Calculated properties

InGaAlP3 (Imm2); GFN1-xTB (tight binding); bulk modulus 72 GPa
rock-salt VC (Fm-3m); PBEsol; bulk modulus 324 GPa
tetragonal Cu4GaTaO8 (#119); PET-OMat-S (machine-learned potential); bulk modulus 71 GPa
orthorhombic CoCu (#74); MEAM (force field); bulk modulus 180 GPa
cubic Te (#221); LDA; bulk modulus 59 GPa; vs lab value: Te (P3121): bulk modulus 23 GPa (measurement temperature between 1 and 300 K)
tetragonal Na2La2Si3O10 (#139); SevenNet-l3i5+D3(BJ) (machine-learned potential); bulk modulus 90 GPa
BiIn (P4/mmm); PBEsol; bulk modulus 49 GPa
B2 PdAl (#221); r²SCAN; bulk modulus 173 GPa
Sr3HfSnO7 (I4mm); SevenNet-l3i5 (machine-learned potential); bulk modulus 129 GPa
cubic Ba2AlTaO6 (#225); SevenNet-0 (machine-learned potential); bulk modulus 155 GPa
orthorhombic InAlAsSb (#25), keeping the InGaAsSb lattice; PBE; bulk modulus 47 GPa
Ge3C (P3m1); MACE-MPA-0 (machine-learned potential); bulk modulus 105 GPa
trigonal GaCu2InO4 (#164); MACE-MPA-0 (machine-learned potential); bulk modulus 129 GPa
monoclinic TiPtS2Se2 (#6); SevenNet-l3i5+D3(BJ) (machine-learned potential); bulk modulus 56 GPa
hexagonal TaN (#186); PBEsol; bulk modulus 265 GPa; vs lab value: TaN (P-6m2): bulk modulus 351 GPa (powder, in situ high-pressure X-ray diffraction)
hexagonal Ni6AlSn2 (#189); PBE; bulk modulus 142 GPa
rhombohedral Cd2STe (#160); PBE; bulk modulus 42 GPa
metacinnabar (HgS); Stillinger-Weber (force field); bulk modulus 69 GPa; vs lab value: HgS (cinnabar, P3121): bulk modulus 19.4 GPa (diamond-anvil powder XRD)
orthorhombic NbHf3O8 (#21); SevenNet-l3i5 (machine-learned potential); bulk modulus 180 GPa
orthorhombic Fe2CoNi9 (#65); MACE-MPA-0 (machine-learned potential); bulk modulus 214 GPa
rhombohedral ScGaAl2O6 (#146); PBE; bulk modulus 202 GPa
rhombohedral B4AlNSb4 (#160); SevenNet-0 (machine-learned potential); bulk modulus 86 GPa
full-Heusler AlTaFe2 (#225); SevenNet-l3i5 (machine-learned potential); bulk modulus 259 GPa
SnSi11 (C2); PET-OMat-S (machine-learned potential); bulk modulus 81 GPa
cubic RbCdCl3; PBEsol+D3; bulk modulus 44 GPa
rock salt ScS; WC; bulk modulus 115 GPa
cubic CsSnI3 (#221), keeping the CsSnBr3 lattice; PET-MAD-S 1.6+D3(BJ) (machine-learned potential); bulk modulus 42 GPa
hexagonal Ru5Pt (#187); PET-OMAD-S (machine-learned potential); bulk modulus 308 GPa
Hf (Fm-3m); MACE-MPA-0 (machine-learned potential); bulk modulus 110 GPa; vs lab value: Hf (phase not stated): bulk modulus 109 GPa (298 K, isothermal)
rhombohedral In2GaAs2P5 (#160); PET-OMat-S (machine-learned potential); bulk modulus 54 GPa
orthorhombic Fe2PdPtNi4 (#25); PET-OMat-S (machine-learned potential); bulk modulus 129 GPa
trigonal InAl2As2Bi (#156), keeping the InAl2As2Sb lattice; PBEsol; bulk modulus 57 GPa